Comparing methods with experiment: lattice constant c

Ba2PI (R-3m). Calculations give 24.98 Å with r2SCAN meta-GGA, 25.02 Å with HSE06 hybrid DFT and 24.56 Å with DFT (PBEsol). Experiment gives 24.69 Å (anti-α-NaFeO2 type).

NbFe6Ge6 (P6/mmm). Calculations give 8.088 Å with DFT (PBE) and 7.934 Å with DFT (PBEsol). Experiment gives 8.013 Å (powder, neutron diffraction) and 8.047 Å (powder X-ray diffraction).

La2NiGa10 (I4/mmm). Calculations give 26.43 Å with DFT (PBE) and 26.08 Å with r2SCAN meta-GGA. In the lab it is 26.41 Å (Ce2NiGa10 type).

ZrCo3B2 (R-3m). Calculations give 8.998 Å with r2SCAN meta-GGA and 9.033 Å with DFT (PBE). Measurements give 9.128 Å (polycrystal, powder XRD).

Cs2W3O9(TeO3) (P63). Calculations give 12.55 Å with r2SCAN meta-GGA, 12.92 Å with DFT (PBE) and 12.79 Å with HSE06 hybrid DFT. Measurements give 12.408 Å (296 K, diffraction).

NaMo3Se3 (P63/m). Calculations give 4.463 Å with DFT (PBEsol), 4.509 Å with DFT (PBE) and 4.487 Å with r2SCAN meta-GGA. Experiment gives 4.49 Å, 4.485 Å (Tl2Mo6Se6 type, single crystal, X-ray diffraction) and 4.479 Å.

Nb5Ni4P4 (I4/m). Calculations give 3.534 Å with DFT (PBE). Experiment gives 3.524 Å.

SrAlSiH (P3m1). Calculations give 4.951 Å with HSE06 hybrid DFT, 4.796 Å with DFT (PBEsol) and 4.971 Å with r2SCAN meta-GGA. In the lab it is 4.952 Å (powder).

RhHg2 (P4/mmm). Calculations give 3.033 Å with r2SCAN meta-GGA. Measurements give 2.99 Å (PtHg2 type) and 2.998 Å (PtHg2 type).

RbBa4Sb3O (I4/mcm). Calculations give 16.66 Å with DFT (PBE). In the lab it is 16.427 Å (X-ray diffraction).

Mn3Sn (P63/mmc). Calculations give 4.267 Å with DFT (PBEsol), 4.184 Å with DFT-LDA and 4.773 Å with PBE0. Experiment gives 4.53 Å (diffraction) and 4.531 Å (Powder XRD of crushed crystals).

Sb10Te3 (R-3m). Calculations give 73.53 Å with PBE+D3(BJ), 75.52 Å with r2SCAN+D3(BJ) and 73.63 Å with DFT (PBEsol). Measurements give 75.51 Å (293 K, diffraction).

BaMg2Si2 (I4/mmm). Calculations give 11.01 Å with r2SCAN meta-GGA and 10.95 Å with DFT (PBEsol). Measurements give 11.09 Å (ThCr2Si2 type).

Sc6NiTe2 (P-62m). Calculations give 3.683 Å with DFT (PBEsol). Measurements give 3.764 Å (polycrystal, 295 K, powder X-ray diffraction).

keithconnite (Pd20Te7). Calculations give 11.28 Å with r2SCAN meta-GGA and 11.17 Å with DFT (PBEsol). Measurements give 11.172 Å (rhombohedral, Pd20Sb7 type) and 11.4 Å (keithconnite, trigonal).

Zn4ScAlO7 (P63/mmc). Calculations give 32.73 Å with r2SCAN meta-GGA. In the lab it is 32.55 Å ((1,4)-type).